Computed values

We ran PBEsol on 3C-carborundum (#216) and found that its shear modulus (Hill average) is 187.1 GPa, its Young's modulus (Hill average) is 437.8 GPa, its elastic constant C11 is 389.2 GPa, its elastic constant C12 is 137.0 GPa and its elastic constant C44 is 243.8 GPa. In experiments on it, the shear modulus is 191 GPa (β), the Young's modulus is 450 GPa (polycrystal, CVD, average of commercial grades), the C11 is 390 GPa (cubic), the C12 is 142 GPa (β, single crystal, 298 K) and the C44 is 236 GPa.
We ran PET-OMat-S+D3(BJ) (machine-learned potential) on ScAlGaN3 (#156) and found that its shear modulus (Hill average) is 139.4 GPa, its Young's modulus (Hill average) is 348.0 GPa, its elastic constant C11 is 457.0 GPa, its elastic constant C12 is 138.6 GPa, its elastic constant C13 is 98.54 GPa and its elastic constant C33 is 487.5 GPa.
When TaVWC2 (#160) is calculated with PET-OMat-S (machine-learned potential), the shear modulus (Hill average) is 137.3 GPa, the Young's modulus (Hill average) is 352.0 GPa, the elastic constant C11 is 458.6 GPa, the elastic constant C12 is 142.2 GPa, the elastic constant C13 is 192.3 GPa and the elastic constant C33 is 450.9 GPa.
We ran PET-OMAD-S (machine-learned potential) on ScAg2Mg (#225) and found that its shear modulus (Hill average) is 29.86 GPa, its Young's modulus (Hill average) is 79.20 GPa, its elastic constant C11 is 96.13 GPa, its elastic constant C12 is 65.97 GPa, its elastic constant C44 is 47.03 GPa and its Poisson's ratio (Hill average) is 0.326.
We ran SevenNet-l3i5 (machine-learned potential) on fcc Ir (Fm-3m) and found that its shear modulus (Hill average) is 122.7 GPa, its Young's modulus (Hill average) is 329.9 GPa, its elastic constant C11 is 461.6 GPa, its elastic constant C12 is 300.5 GPa, its elastic constant C44 is 162.6 GPa and its Poisson's ratio (Hill average) is 0.345. In experiments on Ir (Fm-3m), the shear modulus is 214 GPa, the Young's modulus is 528 GPa (fcc, 293 K), the C11 is 600 GPa (fcc, 298 K, adiabatic), the C12 is 242 GPa (single crystal, 300 K), the C44 is 270 GPa (0 K) and the Poisson's ratio is 0.26 (fcc, 298 K, annealed).
We ran PBEsol on cubic dirubidium selenide and found that its shear modulus (Hill average) is 7.02 GPa, its Young's modulus (Hill average) is 18.30 GPa, its elastic constant C11 is 26.77 GPa, its elastic constant C12 is 9.81 GPa, its elastic constant C44 is 6.20 GPa and its Poisson's ratio (Hill average) is 0.303.
We ran PET-OMat-S (machine-learned potential) on KNaTe (P4/nmm) and found that its shear modulus (Hill average) is 9.29 GPa, its Young's modulus (Hill average) is 23.42 GPa, its elastic constant C11 is 31.19 GPa, its elastic constant C12 is 4.99 GPa, its elastic constant C13 is 11.83 GPa and its elastic constant C33 is 27.10 GPa.
When copper is calculated with EAM (force field), the shear modulus (Hill average) is 46.32 GPa, the Young's modulus (Hill average) is 125.1 GPa, the elastic constant C11 is 167.7 GPa, the elastic constant C12 is 124.7 GPa, the elastic constant C44 is 77.00 GPa and the Poisson's ratio (Hill average) is 0.350. In experiments on it, the shear modulus is 48.3 GPa (293 K, isotropic aggregate), the Young's modulus is 125 GPa (fcc), the C11 is 170 GPa (single crystal, 300 K, ultrasonic pulse-echo), the C12 is 124.9 GPa (single crystal, extrapolated to 0 K), the C44 is 75 GPa (cubic, single crystal, 298 K) and the Poisson's ratio is 0.35 (annealed).
When NaAu2Sb (#225) is calculated with SevenNet-l3i5 (machine-learned potential), the shear modulus (Hill average) is 3.52 GPa, the Young's modulus (Hill average) is 10.37 GPa, the elastic constant C11 is 62.30 GPa, the elastic constant C12 is 58.04 GPa, the elastic constant C44 is 4.94 GPa and the Poisson's ratio (Hill average) is 0.471.
When ordered Cd0.5Zn0.5O (#115) is calculated with PBEsol, the shear modulus (Hill average) is 23.95 GPa, the Young's modulus (Hill average) is 67.46 GPa, the elastic constant C11 is 169.9 GPa, the elastic constant C12 is 79.80 GPa, the elastic constant C13 is 116.1 GPa and the elastic constant C33 is 145.8 GPa.
We ran PET-OMAD-S (machine-learned potential) on B1 calcium monosulfide and found that its shear modulus (Hill average) is 40.21 GPa, its Young's modulus (Hill average) is 99.08 GPa, its elastic constant C11 is 134.8 GPa, its elastic constant C12 is 25.05 GPa, its elastic constant C44 is 32.58 GPa and its Poisson's ratio (Hill average) is 0.232.
When HgCdSeTe (#25) is calculated with PBEsol, the shear modulus (Hill average) is 14.00 GPa, the Young's modulus (Hill average) is 38.14 GPa, the Poisson's ratio (Hill average) is 0.362, the longitudinal speed of sound in a polycrystal is 3.075 km/s, the transverse speed of sound in a polycrystal is 1.429 km/s and the elastic Debye temperature is 151.8 K.
We ran PET-MAD-S 1.6 (machine-learned potential) on TiNb2CN2 (#139) and found that its shear modulus (Hill average) is 127.0 GPa, its Young's modulus (Hill average) is 324.8 GPa, its elastic constant C11 is 410.1 GPa, its elastic constant C12 is 263.2 GPa, its elastic constant C13 is 97.85 GPa and its elastic constant C33 is 473.4 GPa.
When omega-titanium (at 3 GPa) is calculated with PET-OMAD-S (machine-learned potential), the shear modulus (Hill average) is 56.18 GPa, the Young's modulus (Hill average) is 146.1 GPa, the elastic constant C11 is 213.5 GPa, the elastic constant C12 is 91.06 GPa, the elastic constant C13 is 64.98 GPa and the elastic constant C33 is 227.8 GPa. Experimentally, Ti (P6/mmm) at ambient pressure has a shear modulus of 60 GPa (polycrystal, resonant ultrasound), a Young's modulus of 152 GPa (polycrystal, resonant ultrasound), a C11 of 178.9 GPa (300 K, measured polycrystal stiffness), a C12 of 90.2 GPa (300 K, measured polycrystal stiffness), a C13 of 60.8 GPa (300 K, measured polycrystal stiffness) and a C33 of 228.4 GPa (300 K, measured polycrystal stiffness).
When CaMoO4 (I41/amd) is calculated with PBEsol, the shear modulus (Hill average) is 27.59 GPa, the Young's modulus (Hill average) is 74.03 GPa, the elastic constant C11 is 146.6 GPa, the elastic constant C12 is 34.42 GPa and the elastic constant C13 is 46.54 GPa. When CaMoO4 (I41/a) is measured, the Young's modulus is 103 GPa. When CaMoO4 (powellite, I41/a) is measured, the shear modulus is 39.9 GPa (single crystal, 298 K, isotropic average).
We ran MACE-MPA-0 (machine-learned potential) on Ru2Ti3 (#139) and found that its shear modulus (Hill average) is 89.99 GPa, its Young's modulus (Hill average) is 233.6 GPa, its elastic constant C11 is 370.9 GPa, its elastic constant C12 is 93.57 GPa, its elastic constant C13 is 109.2 GPa and its elastic constant C33 is 365.6 GPa.